{"formula": "MgZn5O6", "sg": "Cm", "case": "+1.6% biaxial strain in the (001) plane, other dimensions held", "xc": "PBE", "average distance from each atom to its closest neighbor [Å]": 2.018, "distance from oxygen to the closest atom in its first coordination shell [Å]": 2.005, "distance from O to its farthest first-shell neighbor [Å]": 2.040}
{"formula": "ordered InSe0.5S0.5", "sg": "P-6m2", "xc": "LDA", "remark": "doubtful: it includes the strain energy of another functional's geometry", "ΔEf [eV/atom]": -0.52}
{"formula": "tin molybdenum selenide (SnMoSe4)", "sg": "P2/m", "xc": "r²SCAN+rVV10", "average distance from the Se site to its first coordination shell [Å]": 2.603}
{"formula": "Tl3ClBr2", "sg": "P-6m2", "xc": "PBE", "lowest optical phonon frequency at Γ (imaginary shown as negative) [1/cm]": 16.69, "average high-frequency dielectric constant": 4.407, "orientationally averaged refractive index in the long-wavelength limit": 2.099}
{"formula": "Co3PdMn3", "sg": "R3", "xc": "PET-OMat-S (machine-learned potential)", "remark": "without LO-TO splitting", "highest optical phonon frequency at Γ [1/cm]": 241}
{"formula": "ordered ZrSe1.5S0.5", "sg": "Cm", "case": "biaxial ε∥ = +0.5%, (100) plane", "xc": "PET-OMat-S+D3(BJ) (machine-learned potential)", "strain energy per atom [meV atom⁻¹]": 0.471, "⟨σ∥⟩ (tension positive) [GPa]": 0.636}
{"formula": "Bi4NO4Cl", "sg": "C2/m", "xc": "PBEsol", "mass per unit volume [g/cm^3]": 8.994, "average distance from each atom to its closest neighbor [Å]": 2.297, "lattice parameter a [Å]": 11.67, "unit-cell parameter b [Å]": 3.580, "cell length c [Å]": 8.481, "β angle of the conventional unit cell [deg]": 98.51}
{"formula": "ZnGeN2", "sg": "R3m", "xc": "PBE+D3(BJ)", "V/N [Å^3/atom]": 11.8, "experiment": "ZnGeN2 (Pna21): volume 11.40 Å³/atom (diffraction)"}
{"formula": "fluorite-type SnO2", "sg": "Fm-3m", "case": "on the lattice of ZrO2", "xc": "PBE", "average distance from each atom to its closest neighbor [Å]": 2.214, "average distance from the Sn site to its 8 nearest neighbors [Å]": 2.214}
{"formula": "copper cadmium zinc oxide (CuCdZn2O4)", "sg": "Pm", "xc": "PBE", "average distance from the Cu site to its 4 nearest neighbors [Å]": 1.982}
{"formula": "tantalum tungsten oxide (TaWO5)", "sg": "Pmma", "xc": "PBE", "computed band gap [eV]": 0.00}
{"formula": "WSiC2", "sg": "R3m", "xc": "PET-OMat-S (machine-learned potential)", "VRH shear modulus G [GPa]": 78.91, "Hill Young's modulus EH [GPa]": 211.0, "elastic modulus C11 [GPa]": 336.8, "elastic modulus C12 [GPa]": 166.7, "elastic modulus C13 [GPa]": 121.0, "elastic modulus C33 [GPa]": 460.8}